DFT results

According to vdW-DF2, HfPtSn (F-43m) has an a of 6.541 Å. In the lab, HfPtSn (F-43m) shows a = 6.31 Å (diffraction).
At the PBE level, calcite-type gallium orthoborate shows an a of 4.626 Å and a c-axis lattice parameter of 14.427 Å. When GaBO3 (R-3c) is measured, a = 4.571, c = 14.192 Å (single crystal, 293 K, single-crystal X-ray diffraction).
At the PBE level, anatase titanium(IV) oxide shows an a of 3.799 Å and a c-axis lattice parameter of 9.701 Å. Experimentally, it has a = 3.784, c = 9.507 Å (anatase).
At the rev-vdW-DF2 level, monoclinic dibarium titanate (Ba2TiO4) (P2_1/c, no. 14) shows an a of 6.137 Å, a cell length b of 7.671 Å, a c-axis lattice parameter of 11.834 Å and a lattice angle β of 117.48 deg.
At the revTPSS level, trigonal disodium sulfite (Na2SO3) (P-3, no. 147) shows an a of 5.503 Å and a c-axis lattice parameter of 6.159 Å. Experiment gives it a = 5.44, c = 6.13 Å (G3_2).
At the PBEsol level, orthoferrite samarium ferrite shows an a of 5.635 Å, a cell length b of 7.607 Å and a c-axis lattice parameter of 5.314 Å. In experiments on SmFeO3 (Pnma), a = 5.591, b = 7.711, c = 5.402 Å (295 K, powder XRD, on the paper's own axes).
At the B3LYP level, orthorhombic Cs2ZnGe3Te8 (P2_12_12_1, no. 19) (remark: it relaxed far from the starting structure) shows an a of 8.369 Å, a cell length b of 15.443 Å and a c-axis lattice parameter of 19.527 Å. As measured, it has a = 8.134, b = 13.114, c = 18.826 Å (293 K, diffraction, on the paper's own axes).
At the PBE+U level, tetragonal BaMn2Sb2 (I4/mmm, no. 139) shows an a of 4.513 Å and a c-axis lattice parameter of 14.670 Å. When it is measured, a = 4.397, c = 14.33 Å (tetragonal ThCr2Si2-type, single crystal, 300 K, single-crystal XRD).
According to HSE06+D3, NASICON-type RbTi2(PO4)3 has an a of 8.267 Å and a c-axis lattice parameter of 23.510 Å. In the lab, RbTi2(PO4)3 (R-3c) shows a = 8.35, c = 23.43 Å (rhombohedral).
At the PBE level, orthorhombic Cs2Hg3S4 (Ibam, no. 72) shows an a of 6.460 Å, a cell length b of 11.947 Å and a c-axis lattice parameter of 14.651 Å. As measured, it has a = 6.278, b = 11.601, c = 14.431 Å (293 K, diffraction, on the paper's own axes).
According to HSE06+D3, alpha-zinc molybdenum oxide (remark: D3 may have made this false) has an a of 6.919 Å, a cell length b of 8.322 Å, a c-axis lattice parameter of 9.592 Å, a unit cell angle ∠(b, c) of 96.67 deg, a lattice angle β of 106.93 deg and a lattice angle γ of 101.67 deg.
According to vdW-DF3-opt2, alpha-dysprosium has an a of 3.551 Å and a c-axis lattice parameter of 5.546 Å. Experimentally, it has a = 3.59 Å (hexagonal).
According to rVV10, BaCuSeF (P4/nmm) has an a of 4.278 Å and a c-axis lattice parameter of 9.167 Å. Measurements on it find a = 4.239, c = 9.122 Å.
At the SCAN level, orthorhombic strontium hafnium oxide (Pnma, no. 62) shows an a of 5.778 Å, a cell length b of 8.135 Å and a c-axis lattice parameter of 5.745 Å. In experiments on it, a = 4.069 Å (perovskite, on the paper's own axes).
At the r2SCAN0 level, sillenite Bi12GeO20 shows an a of 10.138 Å. Experimentally, Bi12GeO20 (I23) has a = 10.146 Å (cubic, 298 K).
According to r²SCAN, orthorhombic Ba2YGaTe5 (Cmc2_1, no. 36) has an a of 4.488 Å, a cell length b of 20.445 Å and a c-axis lattice parameter of 14.272 Å. In the lab, it shows a = 4.441, b = 20.035, c = 14.053 Å (153 K, diffraction, on the paper's own axes).
At the r²SCAN level, hexagonal YAlO3 (P63/mmc) shows an a of 3.453 Å and a c-axis lattice parameter of 11.382 Å. Measurements on YAlO3 (P63/mmc) find a = 3.678, c = 10.52 Å (hexagonal).
At the r2SCAN-L level, C15 TaCo2 shows an a of 6.728 Å. Experiment gives it a = 6.752 Å (C15).
At the PBEsol level, Be2SiO4 (R-3) shows an a of 12.489 Å and a c-axis lattice parameter of 8.250 Å. In experiments on it, a = 12.47, c = 8.25 Å (diffraction).
According to r2SCAN0, beta-Ag2Te (P21/c) has an a of 8.048 Å, a cell length b of 4.498 Å, a c-axis lattice parameter of 9.037 Å and a lattice angle β of 121.74 deg. Measurements on it find a = 8.162, b = 4.467, c = 8.973 Å (monoclinic beta phase, P21/c setting, on the paper's own axes).
According to SCAN, NaLiHSiB3O8 (P21/c) has an a of 6.721 Å, a cell length b of 13.769 Å, a c-axis lattice parameter of 7.642 Å and a lattice angle β of 124.17 deg.
At the BLYP level, Bi4GeTe7 (P-3m1) (remark: it relaxed far from the starting structure) shows an a of 4.532 Å and a c-axis lattice parameter of 38.200 Å. In the lab, it shows a = 4.356, c = 23.928 Å (powder X-ray diffraction).
At the r2SCAN+D4 level, MnAl2O4 spinel (Fd-3m) shows an a of 8.174 Å. Experimentally, MnAl2O4 (Fd-3m) has a = 8.202 Å (spinel).
At the BLYP level, orthorhombic bismuth tetrathiophosphate (BiPS4) (Ibca, no. 73) shows an a of 11.828 Å, a cell length b of 11.102 Å and a c-axis lattice parameter of 21.158 Å. Experiment gives BiPS4 (Ibca) a = 10.601, b = 11.112, c = 19.661 Å (diffraction, on the paper's own axes).
According to BEEF-vdW, rhombohedral Zn2In2S5 (R3m, no. 160) has an a of 3.936 Å and a c-axis lattice parameter of 46.680 Å. In experiments on it, a = 3.85, c = 46.27 Å (IIIa, 300 K).
According to vdW-DF2, cubic Cd4As2Br3 (Pa-3, no. 205) has an a of 13.251 Å. Experimentally, it has a = 12.625 Å (150 K, diffraction).
According to LAK, Mg2Cu (Fddd) has an a of 5.251 Å, a cell length b of 9.025 Å and a c-axis lattice parameter of 18.321 Å. Experimentally, it has a = 5.284, b = 9.07, c = 18.25 Å (diffraction, on the paper's own axes).
At the HSE06 level, kesterite-type copper zinc tin sulphide shows an a of 5.455 Å and a c-axis lattice parameter of 10.865 Å. Measurements on it find a = 5.424, c = 10.861 Å (kesterite).
At the HSE06+D3 level, Fe2(SeO3)3 (P63/m) (remark: D3 may have made this false) shows an a of 7.838 Å and a c-axis lattice parameter of 7.304 Å. Measurements on it find a = 7.872, c = 7.326 Å (293 K, diffraction).
At the r2SCAN+rVV10 level, tetragonal spinel zinc manganese oxide shows an a of 5.687 Å and a c-axis lattice parameter of 9.210 Å. Experimentally, it has a = 5.716, c = 9.227 Å (powder, 300 K, time-of-flight neutron diffraction).
According to OFR2, L21 Ni2ZrSn has an a of 6.249 Å. Experiment gives it a = 6.276 Å (diffraction).
According to optB88-vdW, Ba(IO3)2·H2O (C2/c) has an a of 13.206 Å, a cell length b of 7.955 Å, a c-axis lattice parameter of 9.063 Å and a lattice angle β of 131.50 deg. In experiments on it, b = 7.981 Å (single crystal, 295 K, single-crystal X-ray diffraction, on the paper's own axes).